Simulation summary

Task: estimate the GGA-PBE result for HfGe3O8 (Pmmm).
Answer: theoretical direct band gap 1.037 eV

As measured, PbCl2 (Pnma) has a density of 5.85 g/cm³ (specific gravity).
Q: What does GGA-PBEsol give for PbCl2 (P42/mnm)?
A: The ρ_calc is 4.707 g cm⁻³, the average nearest-neighbor distance ⟨d_NN⟩ is 2.865 angstrom, the a is 6.700 angstrom, the length of lattice vector c is 4.372 angstrom and the mean distance d_avg of the 3 nearest atoms from the Cl site is 2.874 angstrom.

Task: estimate the GW (G0W0 from PBE) result for cubic K3Bi (Fm-3m).
Answer: theoretical direct band gap 0.670 eV

As measured, RbCaF3 (Pm-3m) has a volume of 17.56 Å³/atom (diffraction).
Task: estimate the DFT-LDA result for cubic rubidium calcium trifluoride.
Answer: V/N 17 Å3/atom

Q: What does GGA-PBE give for ordered Ta0.5Nb0.5Co3 (P4/mmm)?
A: The N(E) within ~0.2 eV of E_F is 1.016 states/eV per atom.

Task: estimate the HSE03 result for HfSi3C4 (P3m1).
Answer: theoretical direct band gap 1.764 eV

Q: What does r²SCAN give for Cd4Zn2SSe5 (P3m1) (-1.5% biaxial (0001) strain at constant perpendicular cell length)?
A: The hole eff. mass (directional harmonic avg.) is 0.360 m0, the strain energy is 5.446 meV/atom and the avg. in-plane stress (+ = tension) is -2.017 GPa.

Task: estimate the GGA-PBE result for HgZnS2 (P3m1) (+2% uniaxial strain along [11-20], other dimensions held).
Answer: average nearest-neighbor distance ⟨d_NN⟩ 2.455 angstrom, shortest bond length from S to its first coordination sphere 2.360 angstrom and d_max from S to its first coordination shell 2.580 angstrom